Task: estimate the PBEsol+U result for Li4IrO5 [P-1] (remark: without LO-TO splitting).
Answer: highest Γ-point phonon frequency 722 1/cm

Q: What does PBEsol+U give for Fe₂MgO₅ [Cmcm, orthorhombic] (remark: without LO-TO splitting)?
A: The highest Γ-point phonon frequency is 712 1/cm.

Q: What does DFT (r2SCAN) give for Ag5Cu2F12 [C2/m] (remark: has imaginary modes; without LO-TO splitting)?
A: The highest Γ-point phonon frequency is 493 1/cm.

Task: estimate the r2SCAN+U result for inverse weberite ZnFeF₅·2H₂O (remark: without LO-TO splitting).
Answer: highest Γ-point phonon frequency 3632 1/cm

Task: estimate the DFT (r2SCAN) result for AM-1 (Na₂TiSi₄O₁₁·2H₂O) (remark: without LO-TO splitting).
Answer: highest Γ-point phonon frequency 3589 1/cm

Task: estimate the r2SCAN+rVV10 result for ThK₂SeS₂ [C2/m, monoclinic] (remark: without LO-TO splitting).
Answer: highest Γ-point phonon frequency 278 1/cm

Task: estimate the r2SCAN+U result for NiSnP₂O₈ [P2₁/m, monoclinic] (remark: without LO-TO splitting).
Answer: highest Γ-point phonon frequency 1256 1/cm

Task: estimate the DFT (r2SCAN) result for VMn₂Se₄ [C2/m, monoclinic] (remark: without LO-TO splitting).
Answer: highest Γ-point phonon frequency 242 1/cm

Task: estimate the DFT (r2SCAN) result for Zn₄Er₈Ba₅O₂₁ [I4/m, tetragonal] (remark: without LO-TO splitting).
Answer: highest Γ-point phonon frequency 609 1/cm

Q: What does DFT (r2SCAN) give for BaGeRuO₆ [P312, trigonal] (remark: without LO-TO splitting)?
A: The highest Γ-point phonon frequency is 720 1/cm.

Q: What does r2SCAN+U give for CaCoGeO4 [Pnma] (remark: without LO-TO splitting)?
A: The highest Γ-point phonon frequency is 769 1/cm.

Q: What does DFT (r2SCAN) give for Pb₅ZrTi₄O₁₅ (PZT 20/80) [Cmm2, orthorhombic] (remark: without LO-TO splitting)?
A: The highest Γ-point phonon frequency is 773 1/cm.

Q: What does r2SCAN+rVV10 give for Ba₃B₂Se₆ [C2/m, monoclinic] (remark: without LO-TO splitting)?
A: The highest Γ-point phonon frequency is 739 1/cm.

Q: What does DFT (r2SCAN) give for Ca2N2Se [P-1] (remark: without LO-TO splitting)?
A: The highest Γ-point phonon frequency is 1521 1/cm.

Task: estimate the r2SCAN+rVV10 result for GeSe (germanium(II) selenide) [R3̄m, rhombohedral] (remark: without LO-TO splitting).
Answer: highest Γ-point phonon frequency 258 1/cm
As measured, GeSe (gamma, hexagonal layered, P63mc) has a highest zone-centre phonon of 269 cm⁻¹ (Raman spectroscopy).

Q: What does DFT (r2SCAN) give for Al₂CS [I4̄2d, tetragonal] (remark: without LO-TO splitting)?
A: The highest Γ-point phonon frequency is 767 1/cm.

Task: estimate the r2SCAN+U result for TiMnCa₂O₆ [I4/m, tetragonal] (remark: has imaginary modes; without LO-TO splitting).
Answer: highest Γ-point phonon frequency 829 1/cm

Task: estimate the DFT (r2SCAN) result for AlZnAgF₆ [P3̄1c, trigonal] (remark: without LO-TO splitting).
Answer: highest Γ-point phonon frequency 649 1/cm

Q: What does r2SCAN+U give for YCrTaO6 [P-31c] (remark: has imaginary modes; without LO-TO splitting)?
A: The highest Γ-point phonon frequency is 759 1/cm.

Task: estimate the DFT (r2SCAN) result for Y2CuB4O10 [P21/c] (remark: without LO-TO splitting).
Answer: highest Γ-point phonon frequency 1118 1/cm

Task: estimate the DFT (r2SCAN) result for SrZnO₂ (strontium zincate) [R3̄m, rhombohedral] (remark: without LO-TO splitting).
Answer: highest Γ-point phonon frequency 769 1/cm

Task: estimate the DFT (r2SCAN) result for BaMgSiO₄ (barium magnesium orthosilicate) [P6₃, hexagonal] (remark: without LO-TO splitting).
Answer: highest Γ-point phonon frequency 988 1/cm

Task: estimate the DFT (r2SCAN) result for Co5Al4Si [P4/mmm] (remark: without LO-TO splitting).
Answer: highest Γ-point phonon frequency 420 1/cm

Q: What does DFT (r2SCAN) give for Ba3CaF8 [I4/mmm] (remark: without LO-TO splitting)?
A: The highest Γ-point phonon frequency is 337 1/cm.

Q: What does r2SCAN+rVV10 give for Mn₂TeS₆ [C2/m, monoclinic] (remark: without LO-TO splitting)?
A: The highest Γ-point phonon frequency is 366 1/cm.

Q: What does DFT (r2SCAN) give for La2TeO6 [P212121] (remark: without LO-TO splitting)?
A: The highest Γ-point phonon frequency is 723 1/cm.

Q: What does r2SCAN+rVV10 give for GeSb₂Se₄ [R3m, rhombohedral] (remark: without LO-TO splitting)?
A: The highest Γ-point phonon frequency is 217 1/cm.

Q: What does r2SCAN+rVV10 give for kalicinite (potassium acid carbonate) (remark: without LO-TO splitting)?
A: The highest Γ-point phonon frequency is 2980 1/cm.

Task: estimate the r2SCAN+U+rVV10 result for CrSr₂O₃Br [P4/nmm, tetragonal] (remark: without LO-TO splitting).
Answer: highest Γ-point phonon frequency 674 1/cm

Q: What does r2SCAN+U give for MoInSr₂O₆ [P2₁/c, monoclinic] (remark: without LO-TO splitting)?
A: The highest Γ-point phonon frequency is 784 1/cm.

Q: What does r2SCAN+rVV10 give for ordered WSe₀.₅S₁.₅ [Pm, monoclinic] (remark: without LO-TO splitting)?
A: The highest Γ-point phonon frequency is 429 1/cm.

Q: What does r2SCAN+U give for Ni₂AgTeO₆ [P1, triclinic] (remark: without LO-TO splitting)?
A: The highest Γ-point phonon frequency is 673 1/cm.